crystal  space group  system  theory  remark  result  measured
Sc4GeTe3  P2/c  -  r2SCAN with the coupling to phonons  -  r2SCAN Sommerfeld coefficient 11.20 mJ/(mol K²)  -
Sc<sub>2</sub>WO<sub>6</sub>  P4<sub>2</sub>/mnm, no. 136  -  Boltzmann equation in r2SCAN  -  relative coherence contribution to the lattice thermal conductivity at room temperature (BTE, r2SCAN) 6.16 %; ratio of maximum to minimum directional lattice thermal conductivity at room temperature from the Boltzmann transport equation with the r2SCAN functional 1.09; κ<sub>lat</sub> along the lowest-conductivity axis (T = 300 K, r²SCAN) 9.60 W/(m K); average phonon broadening relative to mode frequency at room temperature from the BTE with the r2SCAN functional 2.29 %; mean κ<sub>lat</sub> at room temperature obtained by solving the phonon Boltzmann equation with r2SCAN force constants 10.15 W/(m K)  -
Na<sub>2</sub>NiS<sub>2</sub>  Cmc2<sub>1</sub>, no. 36  -  HSE06+D3  -  volume per atom 17 Å3/atom  -
Ruddlesden-Popper Ca<sub>3</sub>Ti<sub>2</sub>O<sub>7</sub>  -  -  perturbation theory (r2SCAN)  -  ε<sub>∞</sub> used in AMSET 4.9  -
murdochite-type Mg<sub>6</sub>MnO<sub>8</sub>  -  -  r2SCAN+U  -  r2SCAN+U BTE phonon MFP at 50% thermal conductivity accumulation at room temperature 43.7 nm; four-phonon contribution to the total scattering rate of heat-carrying phonons at room temperature (BTE, r2SCAN+U) 3.7 %; enhancement of lattice thermal conductivity by isotopic purification at room temperature (r2SCAN+U) 3.0 %  -
Pb<sub>2</sub>Sb<sub>2</sub>Te<sub>4</sub>S  P-3m1, no. 164  -  r2SCAN+rVV10  -  calculated E<sub>g</sub>^dir 0.48 eV  -
Ca<sub>3</sub>Al<sub>2</sub>O<sub>6</sub>  R-3, no. 148  -  r²SCAN  -  volume per atom 14 Å3/atom  Ca3Al2O6 (Pm-3m): volume = 13.43 Å³/atom (diffraction)
L12 Ti3Al  Pm-3m  -  r²SCAN  -  bulk modulus B<sub>0</sub> 109 GPa  Ti3Al (P63/mmc): bulk modulus = 113 GPa
Ti<sub>5</sub>As<sub>3</sub>  Pnma, no. 62  -  r²SCAN  -  net magnetic moment μ 0.0 μB per atom  -
SnSi<sub>2</sub>Te<sub>6</sub>  C2/c, no. 15  -  r2SCAN+rVV10  -  density 5.05 g/cm^3; energy relative to the most stable decomposition products 77 meV per atom; E<sub>coh</sub> per atom 3.18 eV/atom  -
BeSiP2  I-42d  -  r2SCAN+rVV10  -  highest AO figure of merit for longitudinal acoustic waves 3.04 10⁻¹⁵ s³/kg; largest Brillouin scattering figure of merit n⁷p²/ρv 324.7 10⁻⁹ m² s/kg; pressure dependence of the mean index of refraction d⟨n⟩/dP 1.68 10⁻³ per GPa; maximum stress-optic coefficient 13.9 per TPa  -
Al<sub>2</sub>Te<sub>2</sub>Se  Cc, no. 9  -  Boltzmann equation in r2SCAN+rVV10  -  relative coherence contribution to the lattice thermal conductivity at room temperature (BTE, r2SCAN) 1.41 %; ratio of maximum to minimum directional lattice thermal conductivity at room temperature from the Boltzmann transport equation with the r2SCAN functional 1.53; minimum over directions of the lattice thermal conductivity κ<sub>l</sub> at room temperature from r2SCAN Boltzmann transport 4.20 W/(m K); average phonon broadening relative to mode frequency at room temperature from the BTE with the r2SCAN functional 0.85 %; mean κ<sub>lat</sub> at room temperature obtained by solving the phonon Boltzmann equation with r2SCAN force constants 5.16 W/(m K)  -
AlSiP<sub>3</sub>  Pnma, no. 62  (011) face  r²SCAN  -  surface energy per unit area 0.9 J m⁻²  -
NdScO<sub>3</sub>  P6<sub>3</sub>cm, no. 185  -  r²SCAN  4f moments left out  net magnetic moment μ 0.0 μB per atom  -
Ga2Hf5N3  R-3m  -  Meep, on r2SCAN  -  wire-grid polarisation extinction ratio for 365 nm light 24.5 dB; optical transmission through the wire-grid polarizer (WGP) at 365 nm 66 %  -
La2MgMnO6  R-3  gap: HSE06, wavelength: 193, thickness: 500  r2SCAN+U with independent particles and HSE06's gap, where absorption reaches 1 per μm  by direct transitions alone, 0.26 eV above the indirect gap  photon energy at which the absorption coefficient reaches 1 μm⁻¹ 4.29 eV  -
NaGdTiO<sub>4</sub>  Pbcm, no. 57  -  r2SCAN+U  -  shear modulus 53 GPa; Young's modulus 138 GPa  -
TiGe<sub>2</sub>O<sub>6</sub>  C2/c, no. 15  -  strained cells' stresses (r2SCAN+U)  -  longitudinal elastic constant c<sub>l</sub> (input to AMSET) 169 GPa  -
Be<sub>2</sub>Ge<sub>2</sub>As<sub>3</sub>P  C2, no. 5  temperature: 300, mass of: Be, mass: 24.3  Boltzmann equation in r2SCAN, with Be's mass set to 24.3  -  share of κ<sub>lat</sub> due to interband phonon tunnelling at room temperature (r2SCAN, Boltzmann equation, mass substitution on one element) 0.00 %; r2SCAN BTE 4ph share of heat-carrying phonon scattering at room temperature with mass substitution on one element 5.0 %; mean free path above which phonons carry half of the heat at room temperature (Boltzmann transport equation, r²SCAN, altered mass for one element) 259.3 nm; κ<sub>ph</sub>,a (300 K, r2SCAN BTE, modified mass for one atomic species) 34.72 W/(m K); b-axis lattice thermal conductivity at room temperature (BTE, r2SCAN) with the atomic mass of one element changed 36.24 W/(m K); phonon thermal conductivity in the c direction at room temperature from the BTE with r2SCAN force constants and one element assigned a different mass 34.86 W/(m K)  -
HgCd<sub>2</sub>  I4/mmm, no. 139  (110) face  r²SCAN  -  surface energy per unit area 0.3 J m⁻²  -
SiSeS  P2<sub>1</sub>/c, no. 14  -  B3LYP  -  static k value 3  -
Zr<sub>4</sub>CuP  P4/mcc, no. 124  -  r²SCAN  -  bulk modulus B<sub>0</sub> 127 GPa  -
BeIn2O4  Pnma  -  perturbation theory (r2SCAN)  -  ε<sub>∞</sub> used in AMSET 3.8  -
Y<sub>7</sub>Pt<sub>2</sub>Se<sub>2</sub>  Imm2, no. 44  -  r2SCAN+rVV10  -  formation enthalpy -1.3 eV/atom  -
Mg<sub>4</sub>Se<sub>3</sub>S  R3m, no. 160  -  Boltzmann equation in r2SCAN+rVV10  -  relative coherence contribution to the lattice thermal conductivity at room temperature (BTE, r2SCAN) 1.03 %; ratio of maximum to minimum directional lattice thermal conductivity at room temperature from the Boltzmann transport equation with the r2SCAN functional 1.49; minimum over directions of the lattice thermal conductivity κ<sub>l</sub> at room temperature from r2SCAN Boltzmann transport 12.17 W/(m K); average phonon broadening relative to mode frequency at room temperature from the BTE with the r2SCAN functional 0.73 %; mean κ<sub>lat</sub> at room temperature obtained by solving the phonon Boltzmann equation with r2SCAN force constants 16.15 W/(m K)  -
DyMoO<sub>4</sub>Br  P-1, no. 2  -  r²SCAN  -  shear modulus 21 GPa; Young's modulus 52 GPa  -
Dy<sub>2</sub>BC  C2/m, no. 12  (40-3) face  r²SCAN  -  surface energy per unit area 1.1 J m⁻²  -
P<sub>2</sub>O<sub>5</sub>  Fdd2, no. 43  -  Boltzmann equation in the hybrid HSE06  -  relative weight of the Wigner coherence term in κ<sub>lat</sub> at room temperature (BTE with the HSE06 hybrid functional) 10.78 %; HSE06 Boltzmann-transport lattice thermal conductivity anisotropy (highest/lowest direction) at room temperature 2.02; smallest eigenvalue of κ<sub>lat</sub> (HSE06, phonon BTE, T = 300 K) 2.65 W/(m K); average phonon linewidth-to-frequency ratio at room temperature from the Boltzmann transport equation with HSE06 2.09 %; Tr(κ<sub>ph</sub>)/3 at room temperature at the HSE06 level 3.75 W/(m K)  -
BeB<sub>2</sub>C<sub>2</sub>  Pmmn, no. 59  -  r2SCAN, without spin-orbit coupling, over all directions  -  conduction-band effective mass 0.20 m0  -
K<sub>2</sub>HfO<sub>3</sub>  P6<sub>3</sub>/mcm, no. 193  -  G0W0 with spin-orbit coupling  -  calculated energy gap 6.5 eV  -
Sc5Ge4  Pnma  -  PBEsol  -  net magnetic moment μ 0.0 μB per atom  -
Mg<sub>6</sub>FeO<sub>8</sub>  Fm-3m, no. 225  -  r2SCAN+U  -  density 3.76 g/cm^3; energy relative to the most stable decomposition products 19 meV per atom  -